tetragonal cesium vanadium fluoride (Cs<sub>2</sub>VF<sub>4</sub>) (I4/mmm), (001) surface, 14.6 Å thick | GGA-PBEsol (remark: not the ground state; doubtful: the result may have an error that comes from the set-up or the analysis) | conduction band minimum below the vacuum level 1.27 eV
tetragonal intermetallic Nb<sub>3</sub>Al<sub>2</sub> (100) surface (P4/mbm), 17.4 Å thick | HSE12s (remark: doubtful: it includes the strain energy of another functional's geometry) | E<sub>surf</sub> 2.80 J/m2
orthorhombic Sr<sub>2</sub>SnO<sub>4</sub> (strontium orthostannate) (Cmce), point defect H<sub>O</sub> (4-fold site), substitution level 1/16 | HSE06 | calculated largest energy gap near the Fermi level 4.021 eV | calculated HOMO-LUMO energy gap ΔE<sub>HL</sub> 0.000 eV [experimental value: undoped Sr2SnO4 (Cmce): optical gap = 4.6 eV (roughly, at an unstated temperature, by optical absorption)]
tetragonal intermetallic Mo<sub>3</sub>Cr<sub>4</sub> (I4/mmm) | GGA-PBEsol | bulk modulus 273 GPa
trigonal ordered Ga<sub>0.25</sub>Al<sub>0.75</sub>As<sub>0.5</sub>Sb<sub>0.5</sub> (P3m1), point defect Hg<sub>Ga</sub>, substitution level 1/4 | MACE-MPA-0 (machine-learned potential) | substitution energy 0.92 eV
NbWSi2C4 (P3m1) | GGA-PBEsol | lowest optical phonon frequency at Γ (imaginary shown as negative) 79.59 cm⁻¹
intermetallic ZrAuGa, (110) thin film, about 13 Å thick, with indium in place of the outermost gallium | r²SCAN | density of states within about 0.2 eV of the Fermi energy 0.602 states/eV per atom
Sn2MnTe4 (C2/m), (110) surface, 11.7 Å film | r²SCAN | calculated band gap 0.00 eV
tetragonal ordered Ta<sub>0.5</sub>Nb<sub>0.5</sub>W<sub>3</sub> (P4/mmm) | r2SCAN+rVV10 | density of states within about 0.4 eV of the Fermi energy 0.384 states/eV per atom
Ir3Ni (P-6m2), (11-20) surface, 8.1 Å film | MS-B86bl | density of states within about 0.2 eV of the Fermi energy 1.292 states/eV per atom
orthorhombic intermetallic Y<sub>5</sub>Ir<sub>2</sub>Pb (Fmmm), point defect V<sub>Y</sub><sup>0</sup> (site 2 of 3), 32-atom simulation cell | GGA-PBEsol | density of states within about 0.4 eV of the Fermi energy 0.891 states/eV per atom
tetragonal intermetallic LaAg<sub>2</sub>Al<sub>2</sub> (100) surface (I4/mmm), 9.0 Å thick | r2SCAN+D4 | workfunction 3.77 eV